Calculated properties

* Zn₂HgSeTe₂(100) surface in Imm2, No. 44, 4.3 Å thick film: HSE06@PBE E_vac − E_VBM 5.8 eV
* NiCo(110) surface in P4/mmm, No. 123, 5.2 Å thick film: LDA (VWN) average DOS within approximately ±0.2 eV of the Fermi level 1.641 states/eV per atom, spin polarisation near the Fermi level -73.29 %, maximum site-projected spin moment 1.842 μB
* diamond cubic Si in Fd-3m, (111) surface, 12.6 Å film, hydrogen-capped: DFT (LDA) E_vac − E_VBM 4.9 eV
* Bi₃SbSe₂Te₄ in Cm, No. 8: PBE+D3(BJ) ΔE_f -0.2 eV/atom
* BiSbTe₃, Sn substituting for Sb (Sn_Sb) in a sheet, 1 of 4 replaced: DFT (PBEsol) cell length a 4.279 angstrom, lattice parameter b 7.417 angstrom, height difference Δz between the highest and lowest atoms 7.479 angstrom, mean distance between the dopant and its 6 nearest neighbours 3.062 angstrom, change in the in-plane area per atom -0.077 %
* quartz-type GeO₂: PBE+D3(BJ) mean atomic volume 14 Å³ per atom; vs lab value: volume 13.53 Å³/atom (diffraction)
* Au₂O₃(010) surface in Fdd2, No. 43, 6.4 Å thick film: DFT (PBE) E_vac − E_VBM 6.6 eV
* WSiC₂ in P3m1, No. 156, neutral C-on-W antisite (C_W) (site 2 of 2), 32-atom supercell, elemental reference states: DFT (PBEsol) defect formation energy 1.9 eV
* NbTaNaKO₆ in Pmmm, No. 47: MACE-MPA-0 (machine-learned potential) (remark: doubtful: the cell and its end members may not have kept one structure) enthalpy of mixing ΔH_mix from the P4/m end members Na₂TaNbO₆ and K₂TaNbO₆ 7.357 meV/atom
* Ca₄TeSe₃ in Pm3̄m, No. 221: DFT (PBEsol) Θ_D (elastic) 306.8 K
* Pb₄Tl₃CsBr₁₂ in Pm, No. 6: AM05 mean atomic volume 37 Å³ per atom
* HgNa₄P₂ in R3̄m, No. 166, Se substituting for P (Se_P), 1 of 8 replaced: PET-OMat-S (machine-learned potential) ΔE_sub -1.0 eV
* C49 ZrSi₂(001) surface, 9.2 Å thick film: DFT (PBE) mean distance to the closest neighbouring atom 2.539 angstrom, slab thickness between the outermost nuclei 7.604 angstrom, minimum interatomic distance 2.370 angstrom
* Hf₂SrBaO₆ in Fm3̄m, No. 225: MACE-MPA-0 (machine-learned potential) bulk modulus 162 GPa
* NaSbSeTe(112̄0) surface in R3m, No. 160, 10.6 Å thick film: HSE06@PBE calculated band gap E_g 1.2 eV
* NiCu in P-6m2, (11-20) surface, 7.4 Å film: DFT (LDA) average DOS within approximately ±0.2 eV of the Fermi level 1.254 states/eV per atom
* Ge3Si3N8 in Pm: DFT (r2SCAN) cell length a 7.811 angstrom, lattice parameter b 2.993 angstrom, cell parameter along the c axis 7.838 angstrom
* Al₂NbTi₃C₂(112̄0) surface in P3m1, No. 156, 4.6 Å thick film: DFT (PBE) surface energy 2.5 J/m²
* Cs2O in R-3m, (11-20) surface, 8.5 Å film: HSE06@PBE E_vac − E_CBM 1.3 eV; vs lab value: Cs2O (R-3m): electron affinity 0.6 eV (n-type)
* Sn₂S₂SeTe in P3m1, No. 156, Bi substituting for Sn (Bi_Sn) (next to 3 Se and 3 Te), -0.75% biaxial strain in the (0001) plane (indexed on the ordered cell), 25% Bi doping: PBE+D3(BJ) cell length a 3.764 angstrom, cell parameter along the c axis 12.46 angstrom, mean distance between the dopant and its 6 nearest neighbours 2.991 angstrom, change in average atomic volume 2.081 %
* ZrSiC2 in Pmc21, (010) surface, 18.7 Å film: DFT (PBEsol) (remark: doubtful) vacuum work function 3.5 eV
* IrWO₄(100) surface in Cmmm, No. 65, 13.2 Å thick film: BLYP calculated band gap E_g 0.0 eV
* NbTi₂N₃(001) surface in I4/mmm, No. 139, 12.8 Å thick film: WC calculated band gap E_g 0.0 eV
* InSb-I: DFT (PBE) cell length a 6.638 angstrom, mass per unit volume 5.372 g cm⁻³, mean distance to the closest neighbouring atom 2.874 angstrom, In–neighbour distance averaged over the 4 closest atoms 2.874 angstrom; vs lab value: a = 6.479 Å (298 K), density 5.76 g/cm³ (single crystal)
* Pt3Li3ZnGe in Pmm2: DFT (LDA) average DOS within approximately ±0.4 eV of the Fermi level 0.384 states/eV per atom
* PbCa₃F₈ in Cmmm, No. 65, Cl substituting for F (Cl_F) (next to 3 Ca, 6 F and 1 Pb), 1 of 16 replaced: DFT (PBE) cell length a 8.231 angstrom, lattice parameter b 11.63 angstrom, cell parameter along the c axis 4.010 angstrom, mean distance between the dopant and its 10 nearest neighbours 2.909 angstrom, change in average atomic volume 6.765 %
* TiNbCuAl5 in P4/mmm, neutral Nb-on-Ti antisite, 32-atom cell, from the pure elements: DFT (PBEsol) defect formation energy 0.0 eV
* MoSSe in P3̄m1, No. 164, Cr substituting for Mo (Cr_Mo), -3% biaxial strain in the (0001) plane (indexed on the ordered cell), 1 in 8: optB88-vdW (remark: doubtful: it includes the strain energy of another functional's geometry) ΔE_sub 0.5 eV
* InGaAlAs3 in P3m1, (11-20) surface, 4.2 Å film: HSE06@PBE calculated band gap E_g 2.4 eV
* WS₂, neutral W vacancy (V_W) in a sheet, 36-site supercell: HSE06@PBE E_vac − E_VBM 6.1 eV
* Mg₂CaSb₂(0001) surface in P3̄m1, No. 164, 22.4 Å thick film: DFT (r2SCAN) E_vac − E_CBM 2.6 eV
* SnGeSi in P3m1, No. 156, neutral Si vacancy (V_Si) (next to 3 Si and 1 Sn), 24-atom supercell, elemental reference states: PET-OMAD-S (machine-learned potential) defect formation energy 1.2 eV